First-principles data

Task: estimate the HSE06 hybrid DFT result for SnSi3C4(11-20) surface [P3m1, no. 156] (8.1 Å film).
Answer: theoretical lowest direct bandgap 0.994 eV

Task: estimate the DFT-LDA result for 3C-SiC [F-43m, no. 216].
Answer: arithmetic mean of the Voigt and Reuss shear moduli 200.7 GPa, Hill Young's modulus EH 465.9 GPa, C11 411.1 GPa, C12 137.7 GPa, C44 259.6 GPa and Poisson's ratio (Voigt–Reuss–Hill average) 0.161
As measured, it has a shear modulus of 191 GPa (β), a Young's modulus of 440 GPa (3C), a C11 of 390 GPa (cubic), a C12 of 142 GPa (cubic), a C44 of 251 GPa (3C, Brillouin spectroscopy) and a Poisson's ratio of 0.14 (3C (β)).

Task: estimate the DFT (PBEsol) result for Na4IrO4(001) surface [I4/m, no. 87] (7.0 Å film).
Answer: surface formation energy 0.51 J/m2

Task: estimate the DFT (PBE) result for fluorite CdF2(110) surface [Fm-3m, no. 225] (5.8 Å film).
Answer: mean distance to the closest neighbouring atom 2.325 Å, film thickness t from the outermost nuclear positions 3.922 Å and shortest interatomic distance d_min 2.305 Å

Q: What does r2SCAN meta-GGA give for the Cl_S defect in La4Se3S [Pm-3m, no. 221] (1 in 4)?
A: The density of states N(E) averaged over approximately EF ± 0.4 eV is 0.595 states/eV per atom.

Q: What does DFT-LDA give for alpha-cristobalite SiO2 [P41212]?
A: The mean atomic volume is 13.8 A^3/atom.
In the lab, it shows a volume of 14.11 Å³/atom (10 K, diffraction).

Task: estimate the r²SCAN+D3(BJ) result for an isolated sheet of ZrSn2S6 [C2/m, no. 12] (2 layers).
Answer: CBM effective mass 0.68 m₀

Task: estimate the vdW-DF2 result for an isolated sheet of delta-GaSe [P6_3mc, no. 186] (1 layer) (remark: doubtful: it includes the strain energy of another functional's geometry).
Answer: formation energy -0.50 eV per atom

Q: What does rVV10 give for the (001) surface of Pd [Fm-3m] (3.9 Å film)?
A: The WF is 5.40 eV.
In the lab, Pd (fcc, Fm-3m) shows a work function of 5.12 eV.

Task: estimate the DFT-LDA result for the neutral V_O defect (site 3 of 4) in YScSi2O7 [C2, no. 5] (33-atom cell, from the pure elements) (remark: doubtful: it includes the strain energy of another functional's geometry).
Answer: E_f 6.11 eV

Task: estimate the MACE-MPA-0 (machine-learned potential) result for Cs3AlO3 [P2_1/c, no. 14] (remark: doubtful: it relaxed to a cell whose proportions differ from the given one's by over 8%).
Answer: formation energy -2.00 eV per atom

Task: estimate the DFT (PBE) result for breithauptite (NiSb) [P6_3/mmc, no. 194].
Answer: mean atomic volume 17.9 A^3/atom
Experiment gives it a volume of 17.22 Å³/atom (diffraction).

Q: What does SCAN give for the (110) surface of Mg2Si [Fm-3m] (11.2 Å film)?
A: The theoretical electronic band gap is 0.54 eV.
Measurements on bulk Mg2Si (antifluorite, Fm-3m) find a band gap of 0.78 eV (indirect, extrapolated to 0 K, electrical measurements).

Task: estimate the DFT (PBEsol) result for ZnPtAs2(11-20) surface [R3m, no. 160] (4.0 Å film).
Answer: ionization potential 4.94 eV

Q: What does LDA+U give for TiSiO4(010) surface [Cmmm, no. 65] (9.5 Å film)?
A: The theoretical electronic band gap is 0.86 eV.

Task: estimate the r2SCAN meta-GGA result for Au.
Answer: density of states N(E) averaged over approximately EF ± 0.4 eV 0.300 states/eV per atom, free-carrier plasma energy averaged over all directions 9.249 eV and direction-averaged ρλ 8.377 10⁻¹⁶ Ω m²
Measurements on it find a plasma energy of 9.1 eV (Drude model parameter).

Task: estimate the DFT (PBEsol) result for the As_Si defect (site 1 of 5) in W3GeSi5 [Cm, no. 8] (1 in 15).
Answer: substitutional energy 1.21 eV

Q: What does PBE+D3 give for CdHgZn2S4(010) surface [Cm, no. 8] (3.9 Å film)?
A: The theoretical electronic band gap is 2.43 eV.

Q: What does DFT (PBE) give for the neutral V_As defect (site 2 of 5) in InGa4As5 [Cm, no. 8] (30-atom cell)?
A: The mean outward relaxation of the nearest neighbours around the defect is -0.101 Å and the max. displacement of host atoms is 0.686 Å.

Task: estimate the PET-MAD-S 1.6+D3(BJ) (machine-learned potential) result for Al6Ga2P7N [Cm].
Answer: formation energy -0.66 eV per atom

Q: What does DFT (PBEsol) give for Y2TaNbO8 [P1]?
A: The directionally averaged hole effective mass (harmonic mean) is 1.835 m₀, the arithmetic mean of the Voigt and Reuss shear moduli is 83.25 GPa, the Hill Young's modulus EH is 212.2 GPa, the maximum zone-centre vibrational frequency of the computational cell is 768.5 cm-1 and the ΔH_mix relative to YNbO4 (P21) and YTaO4 (P21) is 0.365 meV atom⁻¹.

Task: estimate the MACE-MPA-0 (machine-learned potential) result for the neutral V_Ga defect (site 2 of 2) in InGa2Al2As5 [Cm, no. 8] (30-atom cell, from the pure elements).
Answer: E_f 2.76 eV

Q: What does DFT (PBE) give for β-CsCl(001) surface (14.2 Å film)?
A: The theoretical electronic band gap is 4.63 eV.
Measurements on bulk CsCl (Pm-3m) find a band gap of 8.1 eV.

Q: What does DFT (PBEsol) give for a (110) slab of CdS (about 10 Å thick, with O for the outermost S)?
A: The electron affinity χ is 4.72 eV.

Q: What does MACE-MPA-0 (machine-learned potential) give for the P_Te defect in Ti3Se4Te2 [P-3m1, no. 164] (1 in 8) (remark: doubtful: it includes the strain energy of another functional's geometry)?
A: The substitutional energy is 0.31 eV.

Task: estimate the optB88-vdW result for SrHfSbBi(11-20) surface [R3m, no. 160] (6.4 Å film).
Answer: WF 3.72 eV

Task: estimate the SevenNet-0+D3(BJ) (machine-learned potential) result for CaPbHfTiO6 [Pm, no. 6] (remark: doubtful: the cell and its end members may not have kept one structure).
Answer: ΔH_mix relative to CaPbTi2O6 (Pmm2) and CaPbHf2O6 (Pmm2) 8.447 meV atom⁻¹

Q: What does MACE-MPA-0+D3(BJ) (machine-learned potential) give for GeSiN2O(010) surface [Cc, no. 9] (5.6 Å film)?
A: The surface formation energy is 1.90 J/m2.

Q: What does r²SCAN+D3(BJ)-ATM give for the Sb_Pt defect in TiPtSe4 [P-3m1, no. 164] (1 in 6) (remark: doubtful: the average over energy may be far from the value at the Fermi level itself, and can even change the other way)?
A: The density of states N(E) averaged over approximately EF ± 0.4 eV is 0.272 states/eV per atom.

Task: estimate the PET-OMat-S (machine-learned potential) result for RuCoSi2 [P4/mmm].
Answer: arithmetic mean of the Voigt and Reuss shear moduli 91.93 GPa, Hill Young's modulus EH 242.4 GPa, C11 349.5 GPa, C12 171.3 GPa, C13 147.3 GPa and C33 374.2 GPa

Task: estimate the AM05 result for BaSrZr2O6 [I-42m] (remark: doubtful: it includes the strain energy of another functional's geometry).
Answer: formation energy -3.41 eV per atom

Task: estimate the HSEsol result for an isolated sheet of CdGeBr2Cl4.
Answer: ionization potential 8.29 eV